PBEsol predicts that NbIr2Co [Ama2] has a volume of 13.8 Å³/atom.
LDA predicts that infinite-layer YNiO2 has a volume of 10.8 Å³/atom.
SevenNet-0 (machine-learned potential) predicts that SnTiCl6 [Fm-3m] has a volume of 36.2 Å³/atom.
SevenNet-0 (machine-learned potential) gives Co8Fe4Si3Ge [Pm-3m] a volume of 11.3 Å³/atom.
rVV10 gives C10H8N2S2 [P21/c] a volume of 10.5 Å³/atom. When it is measured, the volume is 10.94 Å³/atom (153 K, diffraction).
r2SCAN predicts that SrGeF6 [R-3] has a volume of 14.7 Å³/atom.
PET-OMat-S (machine-learned potential) gives PdAgF4 [C2/m] a volume of 15.3 Å³/atom.
PET-OMat-S (machine-learned potential) predicts that FePd4Ni4 [C2/m] has a volume of 13.0 Å³/atom.
r2SCAN gives Pt5Ag3 [Amm2] ((001) biaxial strain, ε = -0.5%) a volume of 15.8 Å³/atom.
HSE06 gives La2Rh4FeBi3 [P-4m2] (remark: not the ground state) a volume of 22.0 Å³/atom.
PET-OMat-S (machine-learned potential) predicts that Zr2N2O [I4/mmm] ((100) biaxial strain, ε = +3%) has a volume of 18.2 Å³/atom.
PBEsol gives Ag2Cu2O3 [I41/amd] (remark: doubtful) a volume of 13.0 Å³/atom. Experimentally, Ag2Cu2O3 (I41/amd) has a volume of 13.22 Å³/atom (diffraction).